Calculated properties

Within PBEsol, ordered TiSe0.5Te1.5 (#156) (remark: doubtful: it includes the strain energy of another functional's geometry) is found to have a formation energy of -0.70 eV/atom.

zinc blende ZnTe (+2% biaxial strain in the (001) plane) was studied in PBE, where its V/N equals 30.3 A^3/atom. As measured, unstrained ZnTe (F-43m) has a volume of 28.22 Å³/atom (diffraction).

CoRu (Pm-3m) was studied in PBEsol, where its density equals 11.08 g/cm3, its mean nearest-neighbour distance equals 2.497 Å, its a-axis length equals 2.884 Å and its mean Ru-site bond distance (CN = 8) equals 2.497 Å.

Li2CdSb (#225) was studied in r2SCAN, where its theoretical band gap equals 0.00 eV.

MnFeCo2 (#99) (-0.5% uniaxial strain along [100]) was studied in PBEsol (remark: doubtful), where its theoretical band gap equals 0.00 eV.

Within PET-OMat-S (machine-learned potential), CaTiCo10 (#191) (-4.5% biaxial strain in the (0001) plane) is found to have an E_strain of 46.49 meV atom⁻¹ and an average of the two in-plane principal stresses (tension taken as positive) of -14.01 GPa.

Within PBEsol, fluorite-type mercuric fluoride (at 2.5 GPa) is found to have a V/N of 13.8 A^3/atom. When HgF2 (Fm-3m) at ambient pressure is measured, the volume is 14.17 Å³/atom (diffraction).

Al2PSb (P-4m2) was studied in PBE, where its theoretical direct band gap equals 0.614 eV.